Crystal  Space group  System  Functional  Remark  Calculated band gap [eV]  experiment
Bi₂Hg₃S₂Cl₈  C2/m  -  LDA (VWN)  -  2.8  band gap 3.26 eV (optical measurement)
NbTaAg₂O₆  C2  -  HSE06@PBE  doubtful: the cells may differ in a second way, such as a distortion that only some of them made, so their differences needn't come from the stated change  3.2  -
ordered Ge₀.₂₅Si₀.₇₅O₂  Pmmm  under 15 GPa pressure  HSE06@PBE  -  6.7  -
TaScAs₂Cl₂  P2/m  -  r2SCAN+rVV10  -  0.0  -